When Sr4Te3 (space group R-3m) is calculated with DFT-PBEsol, the V/N is 39.5 A^3/atom. When Ti<sub>4</sub>Ru<sub>4</sub>C<sub>3</sub>N (space group I4mm) is calculated with BEEF-vdW, the V/N is 11.6 A^3/atom. When Sc2CF2 (space group R-3m) is calculated with vdW-DF2, the V/N is 13.9 A^3/atom. We ran HSE06+D3(BJ) on Hg3Sb2Br2 (space group P-1) and found that its V/N is 32.4 A^3/atom. When zinc-blende ZnTe (+2.4% uniaxial strain parallel to [110]) is calculated with Stillinger-Weber (force field), the V/N is 28.6 A^3/atom. Measurements on unstrained ZnTe (F-43m) find a volume of 28.08 Å³/atom (diffraction). When CdAlAsSe (space group R3m) ((0001) biaxial strain, ε = -3%) is calculated with DFT-PBEsol, the V/N is 24.2 A^3/atom. We ran DFT (LDA) on W3Mo5 (space group Im-3m) and found that its V/N is 15.1 A^3/atom. We ran DFT-HSE06 on CaNi<sub>3</sub>Al<sub>2</sub> (space group P6/mmm) (P = 4 GPa) and found that its V/N is 14.5 A^3/atom. When MgTaZn (space group P4/nmm) is calculated with MACE-MPA-0 (machine-learned potential), the V/N is 17.7 A^3/atom. When SrCa<sub>2</sub>F<sub>6</sub> (space group P-31m) ((0001) biaxial strain, ε = +1.6%) is calculated with DFT-PBEsol, the V/N is 16.7 A^3/atom. We ran PET-OMAD-S+D3(BJ) (machine-learned potential) on cubic perovskite BaTiO<sub>3</sub> and found that its V/N is 12.3 A^3/atom. In the lab, BaTiO3 (Pm-3m) shows a volume of 12.87 Å³/atom (diffraction). When Al<sub>2</sub>Te<sub>3</sub> (space group R-3m) is calculated with r2SCAN+rVV10, the V/N is 27.3 A^3/atom. We ran DFT-r2SCAN on Li<sub>2</sub>SrSiO<sub>4</sub> (space group I-42m) and found that its V/N is 11.1 A^3/atom. When Ir<sub>2</sub>RhAl<sub>3</sub> (space group Cmmm) ((001) biaxial strain, ε = +1%) is calculated with SCAN+rVV10, the V/N is 13.1 A^3/atom. When Be<sub>4</sub>IrAl (space group F-43m) is calculated with DFT-PBEsol, the V/N is 9.4 A^3/atom. When Rb2HfBr4I2 (space group C2/m) is calculated with DFT-r2SCAN, the V/N is 38.2 A^3/atom. We ran DFT-r2SCAN on InSb (space group I4/m) and found that its V/N is 28.1 A^3/atom. In experiments on InSb (F-43m), the volume is 34.12 Å³/atom (diffraction). We ran DFT-PBEsol on SrMn<sub>2</sub>Sb<sub>2</sub> (space group I4/mmm) (P = 0.5 GPa) and found that its V/N is 23.5 A^3/atom. When Pt<sub>2</sub>ZnCu<sub>5</sub> (space group I4/mmm) is calculated with DFT-PBEsol, the V/N is 12.5 A^3/atom. We ran DFT-r2SCAN on PtAuCuIn (space group F222) and found that its V/N is 16.1 A^3/atom. We ran DFT-PBEsol on YP<sub>5</sub> (space group P2<sub>1</sub>/m) (-0.8% uniaxial strain parallel to [010]) and found that its V/N is 19.5 A^3/atom. When Ta2Nb3V (space group R-3m) is calculated with DFT-PBEsol, the V/N is 17.2 A^3/atom. When MnHfF6 (space group R-3) is calculated with DFT-PBEsol, the V/N is 17.1 A^3/atom. We ran MACE-MPA-0 (machine-learned potential) on YbMn<sub>2</sub>Sb<sub>2</sub> (space group P-3m1) and found that its V/N is 25.3 A^3/atom. As measured, YbMn2Sb2 (P-3m1) has a volume of 26.35 Å³/atom (diffraction). When HfTaMo<sub>2</sub> (space group P4/mmm) is calculated with WC, the V/N is 17.1 A^3/atom. When BaZn<sub>4</sub>Ge<sub>2</sub>Si (space group P4/mmm) is calculated with SevenNet-l3i5 (machine-learned potential), the V/N is 20.4 A^3/atom. When HfCuGe (space group P-6m2) is calculated with r2SCAN+rVV10+SOC, the V/N is 15.6 A^3/atom. We ran r2SCAN+SOC on Sc<sub>2</sub>GaN<sub>3</sub> (space group P3m1) and found that its V/N is 13.4 A^3/atom. We ran DFT-r2SCAN on LiIrS<sub>2</sub> (space group R-3m) and found that its V/N is 16.1 A^3/atom. When AuGeBi (space group P3m1) is calculated with DFT-PBEsol, the V/N is 23.1 A^3/atom. We ran DFT-HSE06 on Ta<sub>3</sub>AlC<sub>2</sub> MAX phase and found that its V/N is 13.1 A^3/atom. Experimentally, Ta3AlC2 (P63/mmc) has a volume of 13.32 Å³/atom (293 K, diffraction). We ran rVV10 on Sc<sub>2</sub>S<sub>3</sub> (space group P-3m1) and found that its V/N is 21.8 A^3/atom.